Calculated properties

formula; symmetry; case; theory; remark; result; measured
Cu2F3; R-3c, no. 167; on the lattice of Ag2F3; r2SCAN meta-GGA; -; magnetic moment 0.20 μB/atom; -
Mg4TlSb; R-3m, no. 166; -; PBE+D3(BJ); -; D(E) averaged from about 0.2 eV below to about 0.2 eV above EF 0.224 states/eV per atom; -
MgTe; Fm-3m, no. 225; +1% biaxial strain in the (001) plane; DFT (PBE); -; mean atomic volume 27.9 Å^3/atom; unstrained MgTe (P63mc): volume = 33.00 Å³/atom (diffraction)
TiTaSi4; P21/m, no. 11; P21/m order with 67% unlike pairs; r2SCAN meta-GGA; -; D(E) averaged from about 0.4 eV below to about 0.4 eV above EF 0.374 states/eV per atom; -
Si3As4; I-43d, no. 220; -; DFT-LDA; doubtful; D(E) averaged from about 0.4 eV below to about 0.4 eV above EF 0.292 states/eV per atom; -
KLaHfSnO6; P4mm; +3.6% biaxial strain in the (001) plane; DFT (PBEsol); -; computed energy gap 2.58 eV; -
ZrVSe4; Pc, no. 7; -; SevenNet-l3i5 (machine-learned potential); doubtful: it relaxed to a cell whose proportions differ from the given one's by over 8%; K0 55 GPa; -
InAlO3; R3c, no. 161; +1% biaxial strain in the (0001) plane; DFT (PBEsol); doubtful; harmonic average of the effective mass of holes over crystal directions 3.314 m_0; -